According to HSE06, ThTi2O6 (C2/m) has a ΔE_f of -3.49 eV/atom. Experiment gives it a formation enthalpy of -3097 kJ/mol (298 K, oxide melt drop solution calorimetry).

At the r²SCAN level, ordered Cd0.75Zn0.25P2 (P21) shows a ΔE_f of -0.22 eV/atom.

At the HSE06 level, Ba3Fe2TiO9 (P63mc) shows a ΔE_f of -2.44 eV/atom.

According to r²SCAN+rVV10, rock-salt SrS has a ΔE_f of -2.49 eV/atom. Experiment gives it a formation enthalpy of -2.452 eV/atom (298 K).

At the HSEsol level, Si(SO4)2 (Pnnm) shows a ΔE_f of -1.69 eV/atom.

According to r²SCAN, HfNbSi (I4/mmm) has a ΔE_f of -0.74 eV/atom.

At the r²SCAN+rVV10 level, AcO (R3m) shows a ΔE_f of -3.00 eV/atom.

According to r²SCAN, BaOs2Si2 (I4/mmm) has a ΔE_f of -0.47 eV/atom.

According to r²SCAN+U+rVV10, MgMn2Si4O12 (P-1) has a ΔE_f of -2.81 eV/atom.

According to r²SCAN+rVV10, MnTaW6Se16 (Amm2) has a ΔE_f of -0.62 eV/atom.

According to r²SCAN, YbTi8O6 (C2/m) has a ΔE_f of -2.32 eV/atom.

According to r²SCAN+U, Ni3CoO4 (Pm-3m) has a ΔE_f of -1.23 eV/atom.